First-principles data

According to r2SCAN, Fe2NiIr5 in I4/mmm has an elastic stiffness constant C11 of 521 GPa, an elastic stiffness constant C12 of 131 GPa, an elastic stiffness constant C13 of 222 GPa, an elastic stiffness constant C33 of 421 GPa, an elastic stiffness constant C44 of 199 GPa and an elastic stiffness constant C66 of 115 GPa.
According to r2SCAN+rVV10, C20H24N2O6 in P-1 has an average Bader charge of C of 0.36 e, an average Bader charge of H of 0.12 e, an average Bader charge of O of -1.24 e and an average Bader charge of N of -1.32 e.
At the r2SCAN level, KSrPd4 in F-43m shows a density of states at the Fermi energy of 0.46 per eV per atom.
According to r2SCAN, GdCo12B6 in R-3m has an abs(CQ) for B of 0.699 MHz and a highest nuclear quadrupole resonance frequency of boron of 0.374 MHz.
According to r2SCAN+U+rVV10, Co2MnO6 in P-1 has a slope of Eg versus pressure of -41.4 meV/GPa, a theoretical slope of Eg versus the natural logarithm of volume of 1.96 eV, a theoretical volume deformation potential of the minimum direct band gap of 2.29 eV, a d ln μ/d ln V of the magnetic moment μ of 0.16 and a modulus of hydrostatic compression of 47.3 GPa.
According to r2SCAN, Zr6RhPt in R-3 has a width of the hyperbolic frequency range of 0.00 eV and a mean ε2 over 800–2500 nm (interband only, no Drude term) of 55.
According to r2SCAN + spin-orbit coupling, Bi2MgSe4 in Fd-3m has a spin splitting of the valence band of 0.00 meV, a linear-in-k valence-band spin-splitting parameter of 0.00 eV Å, a CB spin splitting of 0.00 meV and a conduction band spin splitting parameter αc of 0.00 eV Å.
According to HSE06, Rb4U3NbO12 in Im-3m has a theoretical E_gap of 3.64 eV.
At the r2SCAN level, V3Mo2Ru in Cmmm shows a reflectance at a wavelength of 450 nm of 58 %, a reflectance at a wavelength of 550 nm of 60 %, a reflectance at a wavelength of 633 nm of 62 % and a reflectance at a wavelength of 650 nm of 62 %.
At the r2SCAN+rVV10 level, Ba4PAt3 in Cmmm shows a bulk resistivity times mean free path along the axis where the product is largest of 41.7 ×10⁻¹⁶ Ω m².
According to r2SCAN, Ca2Mo2Si2C in C2/m has a reflectance at a wavelength of 450 nm of 50 %, a reflectance at a wavelength of 550 nm of 48 %, a reflectance at a wavelength of 633 nm of 47 % and a reflectance at a wavelength of 650 nm of 47 %.
At the r2SCAN level, fergusonite GdNbO4 shows a slope of Eg versus pressure of -9.3 meV/GPa, a theoretical slope of Eg versus the natural logarithm of volume of 1.31 eV, a theoretical volume deformation potential of the minimum direct band gap of -1.00 eV, a d ln μ/d ln V of the magnetic moment μ of 0.02 and a modulus of hydrostatic compression of 140 GPa. As measured, it has a bulk modulus of 164 GPa (powder, high-pressure X-ray diffraction).
At the r2SCAN level, ThCr2Ge2 in I4/mmm shows a reflectance at a wavelength of 450 nm of 54 %, a reflectance at a wavelength of 550 nm of 49 %, a reflectance at a wavelength of 633 nm of 51 % and a reflectance at a wavelength of 650 nm of 50 %.
According to r2SCAN, Y6MgSn2S14 in P3 has an elastic stiffness constant C11 of 109 GPa, an elastic stiffness constant C12 of 40.0 GPa, an elastic stiffness constant C13 of 47.7 GPa, an elastic stiffness constant C33 of 87.5 GPa, an elastic stiffness constant C44 of 36.2 GPa and an elastic stiffness constant C14 of 2.9 GPa.
According to r2SCAN, Ca3MgGa2 in P4/mmm has an imaginary part of the interband dielectric function at 0.5 eV of 62, an imaginary part of the interband dielectric function at 0.75 eV of 50, an imaginary part of the interband dielectric function at 1 eV of 30, an imaginary part of the interband dielectric function at 1.25 eV of 18, an imaginary part of the interband dielectric function at 1.5 eV of 13 and an imaginary part of the interband dielectric function at 2 eV of 11.
At the r2SCAN level, Li3CuHf2Se6 in C2/m shows an energy above hull (E_hull) of 59 meV atom⁻¹, an E_coh of 4.34 eV/atom, a D_calc of 6.29 g/cm3 and a SOC-corrected formation energy of -1.300 eV/atom.